DFT-PBEsol predicts that rock-salt ZnS (space group Fm-3m, #225) has a bulk modulus of 99 GPa. In experiments on it, the bulk modulus is 103.6 GPa (6-coordinate, high-pressure phase).
MACE-MPA-0 (machine-learned potential) gives cubic CaNbO3 a bulk modulus of 191 GPa.
PET-OMAD-S (machine-learned potential) gives Ga3P2As (space group P3m1) (on the lattice of In3P2As) a bulk modulus of 23 GPa.
PET-OMat-S (machine-learned potential) predicts that Ga2AlBSb4 (space group R3m, #160) has a bulk modulus of 53 GPa.
PET-OMat-S (machine-learned potential) predicts that Fe6CoNi (space group Amm2, #38) has a bulk modulus of 160 GPa.
PET-OMat-S (machine-learned potential) gives Ni (space group Fm-3m) a bulk modulus of 207 GPa. Experimentally, Ni (Fm-3m) has a bulk modulus of 187.6 GPa (0 K).
DFT-PBEsol predicts that LiC (space group Immm) has a bulk modulus of 44 GPa. In experiments on it, the bulk modulus is 39 GPa (powder, synchrotron XRD in a diamond anvil cell).
SevenNet-l3i5 (machine-learned potential) gives ordered SnS0.25Te0.75 (space group Pm, #6) a bulk modulus of 30 GPa.
DFT-PBEsol predicts that half-Heusler LaPtBi has a bulk modulus of 88 GPa.
PET-OMat-S (machine-learned potential) predicts that HfW5N6 (space group P-6m2, #187) has a bulk modulus of 351 GPa.
DFT-PBE gives rock-salt ZrN (space group Fm-3m, #225) a bulk modulus of 249 GPa. As measured, ZrN (Fm-3m) has a bulk modulus of 248 GPa.
MACE-MPA-0 (machine-learned potential) gives B4 MgO a bulk modulus of 120 GPa. Experimentally, MgO (cubic, Fm-3m) has a bulk modulus of 160 GPa.